As measured, CdSiP2 (I-42d) has a thermal conductivity of 13.6 W/(m K) (chalcopyrite, single crystal). Calculations on CdSiP2 [I-42d] with r2SCAN (remark: doubtful: two programs disagree under PBEsol) yield a c-axis lattice thermal conductivity at room temperature of 13.01 W/(m K).
Calculations on AuIn4AlTe8 [P-42m] with r2SCAN (remark: doubtful) yield a c-axis lattice thermal conductivity at room temperature of 0.435 W/(m K).
Calculations on ordered Cd0.8Hg0.2Se [I-4] with r2SCAN (remark: doubtful) yield a c-axis lattice thermal conductivity at room temperature of 1.736 W/(m K).
With r2SCAN, we obtain for Cd5HgS5Se [P3m1] (remark: doubtful) a c-axis lattice thermal conductivity at room temperature of 1.229 W/(m K).
With PBEsol, we obtain for Cd5S3SeTe [R3m] (remark: doubtful) a c-axis lattice thermal conductivity at room temperature of 2.090 W/(m K).
Calculations on GeSi2 [P-3m1] (at 2 gigapascals) with r2SCAN (remark: doubtful: two programs disagree under PBEsol) yield a c-axis lattice thermal conductivity at room temperature of 70.33 W/(m K).
Calculations on Föppl-structure LiO (-0.5% [11-20] uniaxial strain) with PBEsol (remark: doubtful) yield a c-axis lattice thermal conductivity at room temperature of 4.984 W/(m K).
With PBEsol, we obtain for PbGe2Si7 [R3m] (remark: doubtful; metallic, and in good metals electrons carry most of the heat; the lattice part leaves out scattering by electrons, so may be too high) a c-axis lattice thermal conductivity at room temperature of 1.900 W/(m K).
With r2SCAN, we obtain for HgZn2S3 [P6_3mc] (remark: doubtful) a c-axis lattice thermal conductivity at room temperature of 1.370 W/(m K).
Calculations on Zn5SSe3Te [R3m] with PBEsol (remark: doubtful) yield a c-axis lattice thermal conductivity at room temperature of 7.951 W/(m K).
With PBEsol, we obtain for In2Al3Sb5 [R3m] (remark: doubtful) a c-axis lattice thermal conductivity at room temperature of 8.355 W/(m K).
With r2SCAN, we obtain for AlGa3P3Sb [P3m1] (remark: doubtful) a c-axis lattice thermal conductivity at room temperature of 13.64 W/(m K).
With r2SCAN, we obtain for InGa4AlP6 [P3m1] (remark: doubtful) a c-axis lattice thermal conductivity at room temperature of 25.86 W/(m K).
Calculations on Ga2AlAs3 [I-4m2] (at 0.5 gigapascals) with r2SCAN (remark: doubtful: two programs disagree under PBEsol) yield a c-axis lattice thermal conductivity at room temperature of 30.49 W/(m K).
Calculations on Zr2N2O [I4/mmm] with r2SCAN (remark: doubtful) yield a c-axis lattice thermal conductivity at room temperature of 15.14 W/(m K).
With PBEsol, we obtain for Ga2B2P3Sb [R3m] (remark: doubtful) a c-axis lattice thermal conductivity at room temperature of 19.74 W/(m K).
With PBEsol, we obtain for GaB2N2P [I-4m2] (biaxially strained by +1.2% in the (001) plane) (remark: doubtful) a c-axis lattice thermal conductivity at room temperature of 19.61 W/(m K).
Experimentally, ZnSe (F-43m) has a thermal conductivity of 18 W/(m K) (polycrystal, CVD). With PBEsol, we obtain for wurtzite ZnSe [P63mc] (remark: doubtful: two programs disagree under PBEsol) a c-axis lattice thermal conductivity at room temperature of 17.71 W/(m K).
With r2SCAN, we obtain for BeCdHg2Te4 [P-42m] (remark: doubtful) a c-axis lattice thermal conductivity at room temperature of 1.138 W/(m K).
Experimentally, CuInSe2 (I-42d) has a thermal conductivity of 3.7 W/(m K) (298 K). With PBEsol, we obtain for chalcopyrite CuInSe2 [I-42d] (remark: doubtful) a c-axis lattice thermal conductivity at room temperature of 7.552 W/(m K).
With PBEsol, we obtain for Cs2Be2PAs [P-6m2] (remark: doubtful: two programs disagree under PBEsol) a c-axis lattice thermal conductivity at room temperature of 2.386 W/(m K).
As measured, unstrained GaS (P63/mmc) has a thermal conductivity of 10 W/(m K) (single crystal, in the basal plane, 295 K, steady-state heat flow). With r2SCAN+D3(BJ), we obtain for GaS [R-3m] (-1.5% [0001] uniaxial strain) (remark: doubtful: two programs disagree under rev-vdW-DF2) a c-axis lattice thermal conductivity at room temperature of 3.707 W/(m K).
Calculations on Li2HgSiSe4 [I-42m] with PBEsol (remark: doubtful) yield a c-axis lattice thermal conductivity at room temperature of 1.612 W/(m K).
With r2SCAN, we obtain for Pb3Si4Ge7 [R3m] (remark: doubtful; metallic, and in good metals electrons carry most of the heat; the lattice part leaves out scattering by electrons, so may be too high) a c-axis lattice thermal conductivity at room temperature of 3.132 W/(m K).
Calculations on MgZn7S6Se2 [P3m1] with PBEsol (remark: doubtful) yield a c-axis lattice thermal conductivity at room temperature of 8.015 W/(m K).
Calculations on ordered Sr0.5Ca0.5O [P4/mmm] with r2SCAN (remark: doubtful: two programs disagree under PBEsol) yield a c-axis lattice thermal conductivity at room temperature of 7.779 W/(m K).
Experimentally, TiO2 (I41/amd) has a thermal conductivity of 4.3 W/(m K) (film, 345 nm, along c, 295 K, time-domain thermoreflectance). Calculations on anatase TiO2 [I41/amd] with PBEsol (remark: doubtful: two programs disagree under PBEsol) yield a c-axis lattice thermal conductivity at room temperature of 5.418 W/(m K).
Calculations on Cd2Hg2ZnTe5 [R3m] with r2SCAN (remark: doubtful) yield a c-axis lattice thermal conductivity at room temperature of 0.872 W/(m K).
Measurements on SnS2 (P-3m1) find a thermal conductivity of 3.45 W/(m K) (nanostructure, 16 nm, in the basal plane, 295 K, microfabricated thermoelectric measurement platform). With r2SCAN+D3(BJ), we obtain for 2H-SnS2 [P-3m1] (remark: doubtful: two programs disagree under rev-vdW-DF2) a c-axis lattice thermal conductivity at room temperature of 2.287 W/(m K).
Calculations on Zn5SSe2Te2 [R3m] with PBEsol (remark: doubtful) yield a c-axis lattice thermal conductivity at room temperature of 6.341 W/(m K).
With r2SCAN, we obtain for Al3B2Sb5 [R3m] (remark: doubtful: the k-mesh, or the interpolation on it, may be too coarse) a c-axis lattice thermal conductivity at room temperature of 17.05 W/(m K).
Calculations on LiBeAs [P6_3/mmc] with r2SCAN (remark: doubtful) yield a c-axis lattice thermal conductivity at room temperature of 1.611 W/(m K).